Simulation summary

Q: What does vdW-DF2 give for rhombohedral zinc zirconium hydride ZnZrH6 [R-3m] (at 5 gigapascals) (remark: doubtful)?
A: The DOS near E_F (about ±0.2 eV) is 0.038 states/eV per atom.

Q: What does PET-MAD-S 1.6 (machine-learned potential) give for AlF3 [Pm-3m] (-3% biaxial strain in the (001) plane, other dimensions held)?
A: The total energy per atom referenced to zero strain is 25.28 meV per atom and the average in-plane stress (tensile positive) is -12.60 GPa.

Task: estimate the GGA-PBEsol result for monoclinic ordered Mg0.6Zn0.4S [C2/m].
Answer: density 3.606 g/cm^3, mean nearest-neighbour distance 2.536 Å, unit cell dimension a 12.00 Å, unit cell dimension b 3.620 Å, cell length c 8.860 Å and conventional unit cell angle β 119.4 degrees

Task: estimate the GGA-PBEsol result for Pb2TiSnO6 [P4mm].
Answer: calculated E_gap 1.11 eV

Q: What does MACE-MPA-0 (machine-learned potential) give for In3AlGaAs5 [Cm]?
A: The formation energy per atom is -0.30 eV atom⁻¹.

Task: estimate the PET-MAD-S 1.6 (machine-learned potential) result for hexagonal ordered W0.25Mo0.75N [P63mc].
Answer: lowest optical-branch frequency at the BZ center (negative for an imaginary mode) -186.5 1/cm

Task: estimate the DFT-LDA result for NaCl-type magnesium telluride.
Answer: calculated E_gap 0.19 eV
Experiment gives MgTe (phase not stated) a band gap of 3.5 eV (approximate value).

Task: estimate the GGA-PBEsol result for tetragonal ordered InP0.8As0.2 [I-4].
Answer: lowest optical-branch frequency at the BZ center (negative for an imaginary mode) 66.81 1/cm

Task: estimate the PBE+D3(BJ) result for demicheleite-(Cl) (bismuth sulfochloride) [Pnma] (+0.5% (001) biaxial strain).
Answer: V/N 25.3 Å3/atom
In the lab, unstrained BiSCl (Pnma) shows a volume of 25.33 Å³/atom (diffraction).

Task: estimate the GGA-PBEsol result for Ga2NP [P3m1].
Answer: unit cell dimension a 3.514 Å, cell length c 17.34 Å, density 4.954 g/cm^3, mean nearest-neighbour distance 2.086 Å, shortest P–neighbor distance in the first coordination shell 2.245 Å and first-shell P bond distance (max.) 2.362 Å

Q: What does GGA-PBE give for cubic ordered Si0.375Ge0.625 [P-43m]?
A: The formation energy per atom is 0.02 eV atom⁻¹.

Q: What does LAK give for orthorhombic ordered Sn0.125Si0.875 [Amm2] (+2% (001) biaxial strain)?
A: The total energy per atom referenced to zero strain is 9.023 meV per atom and the average in-plane stress (tensile positive) is 3.188 GPa.

Task: estimate the GGA-PBEsol result for HfFe2 [Fd-3m] (no spin).
Answer: calculated E_gap 0.00 eV

Q: What does RPBE give for LaMnSi2 [Cmcm] (+3.6% biaxial strain in the (100) plane)?
A: The net magnetic moment μ is 0.49 μB per atom.
Experimentally, LaMnSi2 (Cmcm) has a net moment of 0.45 μB/atom (extrapolated to infinite field, at 4.2 K, by magnetic measurements, on a polycrystal).

Task: estimate the r²SCAN result for tetragonal intermetallic Mn2NiZn [P4/mmm].
Answer: DOS near E_F (about ±0.2 eV) 0.532 states/eV per atom, average band velocity magnitude at E_F 4.792 10⁵ m/s, spin polarization near E_F -41.77 % and largest atomic spin magnetic moment 3.715 Bohr magnetons

Task: estimate the GGA-PBEsol result for Sc4InN5 [R-3m] (-0.75% biaxial strain in the (0001) plane).
Answer: total energy per atom referenced to zero strain 2.061 meV per atom and average in-plane stress (tensile positive) -3.641 GPa

Q: What does GGA-PBEsol give for a sheet of Pb3GeSSe7 (on the lattice of Sn3GeSSe7)?
A: The mean nearest-neighbour distance is 2.633 Å, the thickness t measured between outermost atomic centres is 3.883 Å and the Pb-site bond length averaged over the 6 nearest neighbours is 2.767 Å.

Q: What does WC give for orthorhombic lithium lanthanum tin phosphide LiLaSnP2 [Pmmm] (remark: doubtful: it includes the strain energy of another functional's geometry)?
A: The formation energy per atom is -0.79 eV atom⁻¹.

Q: What does GGA-PBE give for orthorhombic intermetallic PtAgCuAl [Pmmm] (at 9 gigapascals)?
A: The DOS near E_F (about ±0.2 eV) is 0.361 states/eV per atom.

Task: estimate the GGA-PBEsol result for ScGaAl2O6 [R3].
Answer: unit cell dimension a 4.987 Å, cell length c 13.35 Å, density 4.584 g/cm^3 and mean nearest-neighbour distance 1.912 Å

Task: estimate the SevenNet-l3i5 (machine-learned potential) result for cubic PbAsO3 [Fm-3m].
Answer: formation energy per atom -1.00 eV atom⁻¹

Task: estimate the GGA-PBEsol result for YScInN3 [I4mm] (-1% biaxial strain in the (100) plane) (remark: doubtful).
Answer: conduction-band effective mass 0.27 m₀

Task: estimate the r²SCAN result for tetragonal ordered Hf0.5Ti0.5N [P4/mmm] (-1.6% [110] uniaxial strain).
Answer: DOS near E_F (about ±0.2 eV) 0.393 states/eV per atom, average band velocity magnitude at E_F 7.645 10⁵ m/s, total energy per atom referenced to zero strain 5.538 meV per atom and stress along the uniaxial loading direction (positive for tension) -10.24 GPa

Task: estimate the AM05 result for a two-dimensional structure of molybdenum ditelluride.
Answer: ionization potential 4.79 eV